First-principles data

ordered Mg0.25Zn0.75Te [Amm2] (+0.75% biaxial strain in the (001) plane) was studied in r2SCAN, where its unit-cell parameter a equals 4.412 Å, its unit cell dimension b equals 8.838 Å, its cell parameter along the c axis equals 12.32 Å, its crystal density equals 5.054 g cm⁻³, its average distance from each atom to its closest neighbor equals 2.671 Å and its shortest bond length from Zn to its first coordination sphere equals 2.647 Å. TaTiGeSi3 [C2] (-2.4% biaxial strain in the (100) plane) was studied in PET-OMAD-S (machine-learned potential), where its energy relative to the unstrained structure equals 19.34 meV atom⁻¹ and its mean in-plane normal stress in the tension-positive convention equals -9.279 GPa. Within PBEsol, a sheet of ZrNCl (-1.2% biaxial strain in its plane) (remark: without LO-TO splitting) is found to have a highest Γ-point phonon frequency of 676 cm-1. TiTaO4 (titanium tantalum oxide) [P-421m] (-0.75% biaxial strain in the (001) plane) was studied in LDA, where its DOS near EF (about ±0.4 eV) equals 0.536 states/eV per atom, its spin polarisation of the electronic states near the Fermi level equals 45.65 % and its largest on-site spin moment equals 0.672 Bohr magnetons. Within HSE06, ordered Zr0.5Ti0.5O2 [Cmmm] (-2% biaxial strain in the (001) plane) is found to have a calculated smallest direct gap of 3.852 eV. As measured, unstrained Zr0.5Ti0.5O2 (alloy, Pbcn) has a band gap of 3.65 eV (diffuse reflectance at room temperature). Within PBE, ordered HgSe0.5Te0.5 [R3m] is found to have a calculated Eg of 0.00 eV. Within LDA, AlB3N3As [P3m1] (at 4 GPa) is found to have a DOS near EF (about ±0.2 eV) of 0.219 states/eV per atom. Within PBEsol, L12 MnNi3 [Pm-3m] is found to have a net magnetic moment μ of 1.13 μ_B/atom. As measured, MnNi3 (Pm-3m) has a saturation moment per atom of 1.015 μB (ordered, annealed 3 weeks at 470 C, extrapolated to infinite field and 0 K, specific magnetization). Within rigid-ion Morse (force field), Sr2TiSnO6 [P4/mmm] (-0.5% uniaxial strain along [100]) is found to have an energy relative to the unstrained structure of 0.247 meV atom⁻¹ and a σ_uniaxial (tensile > 0) of -1.250 GPa. Within PBE, Pd2Ge (palladium germanide) [Pnma] is found to have a volume per atom of 15.6 Å^3/atom. BaPbHf2O6 (barium lead hafnium oxide) [P4/mmm] was studied in PBE (remark: doubtful), where its average electron effective mass equals 0.84 m₀. Mg3ScGaO6 (magnesium scandium gallium oxide) [R3m] was studied in r2SCAN, where its calculated smallest direct gap equals 3.298 eV. ordered RuBr1.5I1.5 [Amm2] (+1.6% biaxial strain in the (100) plane) was studied in PBE+D3(BJ), where its volume per atom equals 29.5 Å^3/atom. Within PBEsol, La2ScAlO6 (lanthanum scandium aluminum oxide) [R-3] (+2% biaxial strain in the (0001) plane) is found to have a strain component in the direction normal to (0001) of -1.261 %. NiVAs2 (nickel vanadium arsenide) [Pmn21] (-1.6% uniaxial strain along [100]) was studied in PBEsol, where its net magnetic moment μ equals 0.17 μ_B/atom. Within rigid-ion Morse (force field), SnSiO4 [P2] is found to have a volume per atom of 14.8 Å^3/atom.